First-principles data

- TaCu5 (No. 182): PET-MAD-S 1.6 (machine-learned potential) mean atomic volume 12.7 A^3/atom
- diiron arsenide (No. 129), spins ferromagnetic: DFT-PBEsol mean atomic volume 12.3 A^3/atom; vs experiment: Fe2As (P4/nmm): volume 13.10 Å³/atom (diffraction)
- CdCoC2S6 (R-3): PET-OMat-S (machine-learned potential) mean atomic volume 17.3 A^3/atom
- CdGePSb (R3m): DFT-PBE mean atomic volume 28.3 A^3/atom
- Ga2CuIn (No. 123): DFT (LDA) mean atomic volume 16.7 A^3/atom
- alpha-quartz SiO2 (P3221), +1% uniaxial strain along [1-100]: CHGNet 0.3.0+D3(BJ) (machine-learned potential) mean atomic volume 12.8 A^3/atom; vs experiment: unstrained SiO2 (P3221): volume 13.03 Å³/atom (diffraction)
- Li2S (Pn-3m): DFT-PBEsol mean atomic volume 23.4 A^3/atom; vs experiment: Li2S (Fm-3m): volume 15.62 Å³/atom (diffraction)
- In2Ga2N3As (No. 6): PET-OMAD-S (machine-learned potential) mean atomic volume 15.9 A^3/atom
- Fe3CoPdNi (P4mm): EAM (force field) (remark: doubtful: it relaxed to a cell whose proportions differ from the given one's by over 8%) mean atomic volume 12.0 A^3/atom
- HfTi3AlN3 (No. 164), -0.5% uniaxial strain along [0001]: CHGNet 0.3.0 (machine-learned potential) mean atomic volume 12.0 A^3/atom
- ordered ZnS0.5Se0.5 (No. 156): DFT-r2SCAN mean atomic volume 21.1 A^3/atom
- MgS2 (No. 194): rSCAN mean atomic volume 20.3 A^3/atom
- rock-salt indium mononitride: SevenNet-0 (machine-learned potential) mean atomic volume 13.1 A^3/atom; vs experiment: InN (P63mc): volume 15.39 Å³/atom (diffraction)
- CsMgBiH6 (P3m1): r2SCAN+D3(BJ) mean atomic volume 19.1 A^3/atom
- LaIrIn5 (No. 123), -0.8% biaxial strain in the (001) plane: DFT-PBEsol mean atomic volume 23.3 A^3/atom
- W3SnSSe7 (No. 156), -0.8% biaxial strain in the (0001) plane: GFN1-xTB (tight binding) (remark: doubtful: it relaxed to a cell whose proportions differ from the given one's by over 8%) mean atomic volume 18.6 A^3/atom
- Ta5Al2C3 (No. 166): SevenNet-l3i5 (machine-learned potential) mean atomic volume 13.9 A^3/atom
- ordered Mo0.375W0.625N (No. 12), +2.4% uniaxial strain along [001]: MACE-MPA-0 (machine-learned potential) mean atomic volume 10.1 A^3/atom
- ordered ZnSe0.75Te0.25 (No. 8), +3% uniaxial strain along [010]: DFT (LDA) mean atomic volume 23.4 A^3/atom
- cubic calcium ruthenium trioxide: DFT-PBEsol mean atomic volume 11.6 A^3/atom; vs experiment: CaRuO3 (Pnma): volume 11.29 Å³/atom (diffraction)
- Pt2GeSi (Pmc21), -3% biaxial strain in the (001) plane: DFT-r2SCAN mean atomic volume 15.4 A^3/atom
- B2NP (P-6m2): rev-vdW-DF2 mean atomic volume 12.3 A^3/atom
- chromic anhydride (No. 40), -2.4% biaxial strain in the (001) plane: r2SCAN+rVV10 mean atomic volume 13.3 A^3/atom; vs experiment: unstrained CrO3 (Ama2): volume 14.71 Å³/atom (diffraction)
- PdNi6Cu2Sn3 (No. 164): r2SCAN+rVV10 mean atomic volume 13.1 A^3/atom